Computed values

formula, symmetry, system, functional, remark, calculated band gap [eV], experiment
Hf4NiSn, P4/mcc, "(101) surface, 4.2 Å film", r2SCAN, -, 0.00, -
Au7Zn2Ga2, "Imm2, #44", "(010) surface, film thickness 6.2 Å", HSE06, -, 0.00, -
tin sesquiselenide (Sn2Se3), "Pnma, #62", -, HSE06, -, 0.85, -
Li3PS3O, "Cm, #8", -, HSE06, -, 4.17, -
CeRh2Sn2, "P4/nmm, #129", -, mBEEF, -, 0.00, -
MgPt2Ni, "I4/mmm, #139", "(100) surface, film thickness 3.9 Å", HSE06, -, 0.00, -
copper(II) tetracyanoborate (CuB2C8N8), "C2/m, #12", -, HSE06+D3, -, 4.77, -
CsICl6, "R-3m, #166", "(11-20) surface, film thickness 20.0 Å", LDA, -, 1.51, -
Hf2PSe, "R3m, #160", -, vdW-DF3-opt2, -, 0.00, -
La2PtPd, "R-3m, #166", "(11-20) surface, film thickness 4.2 Å", HSE06, -, 0.00, -
Na2Li2PbSb2, -, "(10-11) film, about 8 Å thick (on the ordered crystal's own axes), with Ag for the outermost Li", HSE06, -, 0.64, -
MgSc5Ir4, "P4/mmm, #123", "(101) surface, film thickness 12.3 Å", HSEsol, -, 0.00, -
V5Cr4Ni, "P4/mmm, #123", "(110) surface, film thickness 8.2 Å", HSE06, -, 0.00, -
CaY2Te3, P-3m1, -, HSE06, -, 0.00, -
perovskite yttrium scandate, -, "(001) surface, film thickness 8.1 Å", HSE12, -, 5.48, YScO3 (amorphous): band gap 6.0 eV (film)
Ba2Cu3BiO6, "P4/mmm, #123", -, HSE06, -, 0.00, -
RbPdF6, "R-3m, #166", "(11-20) surface, film thickness 7.7 Å", HSE03, -, 0.00, -
MgHf4N5, "I4/m, #87", -, HSE12s, -, 0.00, -
AsSeCl, "P21/m, #11", -, GW (G₀W₀@PBEsol), -, 1.52, -
Hf2PtGe2, "C2/m, #12", "(010) surface, film thickness 8.1 Å", HSE06, -, 0.00, -
L12 Ni3Fe, "Pm-3m, #221", -, HSE06, -, 0.00, -
Bi4P4TeS3, "Pm, #6", -, HSE06, -, 0.00, -
Zr8N2O, "C2/m, #12", "(010) surface, film thickness 11.5 Å", HSE12s, -, 0.00, -
LiH2N, "C2/c, #15", "ultrathin sheet, 3L", GW (G₀W₀@r²SCAN), doubtful, 5.85, -
La2Rh2Bi, "P4/mbm, #127", -, WC, -, 0.00, -
Sr2Ga3, "Fdd2, #43", "(100) surface, film thickness 15.6 Å", SG4, -, 0.00, -
CuGa2AsTe2, "I-4m2, #119", "(100) surface, film thickness 4.2 Å", HSE12s, -, 1.05, -
MnFe2Pt, "I4/mmm, #139", -, PBEsol+SOC, not the ground state, 0.00, -
MgIn2, "Cm, #8", "(010) surface, film thickness 10.0 Å", HSE06, -, 0.00, -
MnPtSeS3, "Pm, #6", -, HSE06, not the ground state, 0.00, -
Ba6PdAg5, "Cmmm, #65", -, r²SCAN+D3(BJ)-ATM, -, 0.00, -
In5As3Sb2, "C2/m, #12", "(100) surface, film thickness 9.3 Å", SCAN+rVV10, -, 0.00, "InAs0.6Sb0.4 (random alloy without CuPt ordering, F-43m): band gap 0.12 eV (film, 13 K, photoluminescence)"